NbFeSb (F-43m): calculated and measured properties

Thermal expansion at 300 K: measured: 8 10⁻⁶/K (powder, 300 to 1073 K, high-temperature XRD in He); 9 10⁻⁶/K (polycrystal, 99% dense, 300 to 1073 K, push-rod dilatometer) | calculated: PBEsol, fully quasi-harmonic 6.9 10⁻⁶/K; PET-OMAD-S (machine-learned potential) 8.892 10⁻⁶/K; PBEsol, quasi-harmonic to first order 6.7 10⁻⁶/K; PBEsol 6.522 10⁻⁶/K
Debye temperature: measured: 375 K (polycrystal, calorimetric, C/T vs T² fit below 11 K) | calculated: r2SCANh 421 K; BLYP 361 K; r2SCAN 411.3 K; LDA 410 K; r2SCAN0 367 K; PBEsol 406.8 K; AM05 407 K; SevenNet-l3i5 (machine-learned potential) 352.5 K; PBE+U 388.4 K; PBE0 422 K; LAK 409 K; OFR2 406 K; PBE 390.6 K; HSE06 420 K
Lattice thermal conductivity at 300 K: measured: 14 W/(m K) (thermal conductivity, polycrystal, 295 K, laser flash); 17 W/(m K) (thermal conductivity, polycrystal, 295 K); 17.3 W/(m K) (thermal conductivity, polycrystal, 99% dense, 295 K, less the electrons' part, laser flash) | calculated: PET-MAD-S 1.6 (machine-learned potential) 28.12 W/(m K); Boltzmann equation in the hybrid HSE06, by the Boltzmann equation in HSE06 33.18 W/(m K); Boltzmann equation in r2SCAN 30.5 W/(m K); PET-OMat-S (machine-learned potential) 24.91 W/(m K); PET-OMat-S+D3(BJ) (machine-learned potential) 30.04 W/(m K); r2SCAN 30.69 W/(m K); PBEsol 27.88 W/(m K)